{"formula": "zinc silicon nitride (ZnSiN2)", "sg": "No. 160", "xc": "hybrid DFT (HSE06)", "calculated band gap E_g [eV]": 2.0}
{"formula": "ZrTiN2", "sg": "R-3m", "case": "-2.4% biaxial strain in the (0001) plane", "xc": "SevenNet-0 (machine-learned potential)", "V/N [Å^3/atom]": 11}
{"formula": "NaMgBO3", "sg": "No. 15", "xc": "PBE+D3(BJ)", "average electron effective mass [m_e]": 0.47}
{"formula": "ordered ZnSe0.5Te0.5", "sg": "No. 156", "xc": "HSE06@PBE", "calculated band gap E_g [eV]": 1.2, "experiment": "ZnSe0.5Te0.5 (alloy, F-43m): band gap 2.3 eV"}
{"formula": "calcium magnesium oxide (CaMgO2)", "sg": "No. 227", "xc": "r²SCAN+D4", "remark": "doubtful: it includes the strain energy of another functional's geometry", "E − E(P4/mmm ordering) [meV/atom]": -86.43}
{"formula": "WReSSe3", "sg": "No. 156", "xc": "PBE+D3(BJ)", "density ρ [g/cm^3]": 9.271, "mean nearest-neighbour distance [Å]": 2.483, "lattice constant a [Å]": 3.254, "lattice parameter c [Å]": 12.48, "mean distance d_avg of the 6 nearest atoms from the W site [Å]": 2.533}
{"formula": "MgSn5O6", "sg": "P4mm", "xc": "PBE+D3(BJ)", "ΔH_f [eV per atom]": -1.5}
{"formula": "Zr3C", "sg": "No. 167", "case": "on the lattice of Zr3O", "xc": "DFT (LDA)", "electronic DOS g(E_F) [states/eV per atom]": 0.868}
{"formula": "Ca2ScVO6", "sg": "No. 87", "case": "+1% biaxial strain in the (001) plane", "xc": "DFT (PBE)", "calculated band gap E_g [eV]": 1.5}
{"formula": "cubic SrTiO3", "sg": "Pm-3m", "xc": "hybrid DFT (HSE06)", "calculated band gap E_g [eV]": 3.2, "experiment": "band gap 3.2 eV (powder, photoelectrochemical photocurrent spectrum)"}
{"formula": "lead tin fluoride (PbSnF4)", "sg": "No. 20", "case": "-1% biaxial strain in the (010) plane", "xc": "DFT (r2SCAN)", "distance from tin to the furthest atom in its first coordination sphere [Å]": 2.270, "perpendicular strain ε_⊥ along the (010) normal [%]": 0.203}
{"formula": "ordered Sn0.125Si0.875C", "sg": "No. 8", "case": "at 9 GPa", "xc": "PET-OMat-S+D3(BJ) (machine-learned potential)", "V/N [Å^3/atom]": 10}
{"formula": "ordered CdS0.5Te0.5", "sg": "No. 156", "case": "+0.75% biaxial strain in the (0001) plane", "xc": "DFT (PBEsol)", "lattice constant a [Å]": 4.370, "lattice parameter c [Å]": 7.079, "density ρ [g/cm^3]": 5.453, "mean nearest-neighbour distance [Å]": 2.598, "shortest Cd nearest-neighbour distance [Å]": 2.517, "distance from cadmium to the furthest atom in its first coordination sphere [Å]": 2.806}
{"formula": "InAl2P2As", "sg": "No. 44", "xc": "DFT (PBEsol)", "density ρ [g/cm^3]": 3.722, "mean nearest-neighbour distance [Å]": 2.412, "lattice constant a [Å]": 3.999, "unit cell dimension b [Å]": 12.04, "lattice parameter c [Å]": 5.664, "mean distance d_avg of the 4 nearest atoms from the In site [Å]": 2.572}
{"formula": "ordered Sn0.1Si0.4Ge0.5", "sg": "No. 8", "xc": "DFT (PBE)", "remark": "without LO-TO splitting", "ω_max(Γ) [cm⁻¹]": 388}
{"formula": "HfTaVC2", "sg": "No. 160", "xc": "DFT (LDA)", "calculated band gap E_g [eV]": 0.0}